Calculated properties

DFT (r2SCAN) predicts that orthorhombic Ba4O8PbSn (Cmmm) has an E_f of -2.46 eV atom⁻¹.
SevenNet-0 (machine-learned potential) gives orthorhombic Fe2Ni9Pt (Cmmm) a volume of 11.3 A^3/atom.
DFT (LDA) predicts that a (010)-oriented orthorhombic MnNiP surface (Pnma) (film thickness 6.9 Å) has a WF of 4.59 eV.
DFT (PBE) gives a slab cut parallel to the (001) plane of AuCuSn (~13 Å thick, outermost Sn replaced by In) a mean distance to the closest neighbouring atom of 2.751 angstrom, a thickness d from the bottommost to the topmost atom of 10.52 angstrom and a shortest interatomic distance between a substituted site and the remainder of the film of 2.898 angstrom.
DFT (PBEsol) predicts that B1 HRb has a volume of 26.0 A^3/atom. Measurements on it find a volume of 27.35 Å³/atom (298 K, diffraction).
DFT (PBE) gives trigonal GeSi (P3m1) an E_f of 0.03 eV atom⁻¹.
HSE06@PBE gives a slab cut parallel to the (10-10) plane of CdTe (thickness t ≈ 12 Å) a theoretical band-gap energy of 1.96 eV.
DFT (PBE) gives the (100) surface of Ba3Al2Si2 (Immm) (6.4 Å film) (remark: doubtful: it includes the strain energy of another functional's geometry) a surface energy σ of 0.75 J/m2.
DFT (r2SCAN) predicts that the (100) surface of Hg2ZnTeS2 (Imm2) (8.6 Å film) has a surface energy σ of 0.22 J/m2.
HSE06@PBE gives an atomically thin sheet of As2Sb2SeTe5 (remark: doubtful) an electron affinity (EA) of 4.13 eV.
DFT (PBE) predicts that tetragonal HfNbO4 (P4/mmm) has a mean density of states in a window of roughly ±0.2 eV centred on EF of 0.781 states/eV per atom.
DFT (r2SCAN) predicts that Nb-site Ti (site 2 of 2) in monoclinic AsNb2P (Pc) (1 of 16 replaced) has a lattice parameter a of 4.804 angstrom, a lattice parameter b of 4.803 angstrom, a lattice constant c of 6.272 angstrom, an average distance from the dopant site to its 6 nearest neighbors of 2.570 angstrom and a relative change in mean atomic volume of -0.161 %.
PBE+D3(BJ) predicts that Sn-site Ga in trigonal S2Se2SnZr (P3m1) (1 of 4 replaced) has a substitution energy E_sub of 0.45 eV.
DFT (PBEsol) gives a (0001)-oriented hcp Co surface (P63/mmc) (film thickness 7.9 Å) a mean distance to the closest neighbouring atom of 2.387 angstrom, an extent of the slab's atomic coordinates along the surface normal of 5.882 angstrom and a shortest interatomic distance of 2.387 angstrom.
DFT (PBE) predicts that Ta-site Hf (site 2 of 2) in monoclinic C4NbTa2Ti (P2/m) (dopant: Hf, 25%) has a mean density of states in a window of roughly ±0.4 eV centred on EF of 0.320 states/eV per atom.
PBE+D3(BJ) predicts that an atomically thin sheet of 3R-S2Ta (R3m) (1 ML) has an energy of cleavage of 0.54 J/m2.
DFT (PBE) gives a neutral missing Si atom in willemite-II N4Si3 (28-atom host supercell) a total magnetization of the cell of 4 μB and a largest single-site spin moment (m_max) of 0.444 μB.
DFT (PBE) gives monoclinic OPTa (P21/c) a mean density of states in a window of roughly ±0.4 eV centred on EF of 0.351 states/eV per atom, a Voigt–Reuss–Hill shear modulus of 36.40 GPa, a polycrystalline Young's modulus (Hill) of 101.0 GPa, a Poisson's ratio (Hill) of 0.388, a longitudinal sound velocity vl (polycrystalline) of 4.777 km/s and an isotropic aggregate VS of 2.047 km/s.
vdW-DF predicts that a (010)-oriented orthorhombic O5Ta2 surface (Cmmm) (film thickness 13.0 Å) (remark: doubtful: it includes the strain energy of another functional's geometry) has a surface energy σ of 0.63 J/m2.
rev-vdW-DF2 gives Mo-site In in 2H-MoSe2 (P63/mmc) (dopant: In, 25%) a theoretical E_LUMO − E_HOMO of 0.000 eV.
DFT (PBE) gives the (10-10) surface of 6H-ZnS (P63mc) (11.1 Å film) an electron affinity (EA) of 4.22 eV. In the lab, ZnS (phase not stated) shows an electron affinity of 3.9 eV (300 K).
PBE+D3(BJ) gives a neutral Ge-on-C antisite (site 5 of 5) in monoclinic C5GeSi4 (Cm) (pure-element reservoirs, 30-atom supercell) (remark: doubtful: it includes the strain energy of another functional's geometry) a ΔEf of 3.54 eV.
PBE+D3(BJ) gives rhombohedral GaInSe2 (R3m) a volume of 26.7 A^3/atom.
RPBE predicts that a neutral In-on-As antisite in tetragonal As2In6P3Sb (P-4m2) (24-atom host supercell) (remark: doubtful) has a total magnetization of the cell of 0.283 μB and a largest single-site spin moment (m_max) of 0.083 μB.
DFT (PBE) gives an atomically thin sheet of Sb4Se3Te3 (remark: doubtful: it includes the strain energy of another functional's geometry) an E_f of -0.11 eV atom⁻¹.
r2SCAN+SOC gives a (001)-oriented PtSn4-type IrSn4 surface (film thickness 12.6 Å) a WF of 4.39 eV.
DFT (PBEsol) gives a neutral Si-on-Sn antisite in orthorhombic Mg2N4SiSn (Ama2) (32-atom host supercell) a mean radial displacement of the defect's first coordination shell (positive outward) of -0.265 angstrom and a greatest distance moved by any host atom of 0.302 angstrom.
DFT (PBE) gives corundum-type O3Ti2 (R-3c) a lattice parameter a of 5.105 angstrom and a lattice constant c of 14.02 angstrom. As measured, it has a = 5.158, c = 13.611 Å (corundum, 296 K).
PET-OMAD-S (machine-learned potential) predicts that orthorhombic GeSi4Sn (C2221) has a longitudinal sound velocity vl (polycrystalline) of 5.815 km/s, an isotropic aggregate VS of 3.280 km/s and a Debye temperature from elastic wave velocities of 384.9 K.
DFT (PBEsol) predicts that a neutral interstitial Cu atom in tetragonal AlInN2 (I-42d) (pure-element reservoirs, 32-atom supercell) has a ΔEf of 3.81 eV.
PBE+D3(BJ) predicts that a sheet of MoSeTe (Pm) (2 layers) (remark: doubtful) has a WF of 4.63 eV.
DFT (PBE) predicts that a slab cut parallel to the (110) plane of Na2Te (~8 Å thick, outermost Na replaced by K) has a mean distance to the closest neighbouring atom of 3.223 angstrom, a thickness d from the bottommost to the topmost atom of 5.909 angstrom and a shortest interatomic distance between a substituted site and the remainder of the film of 3.236 angstrom.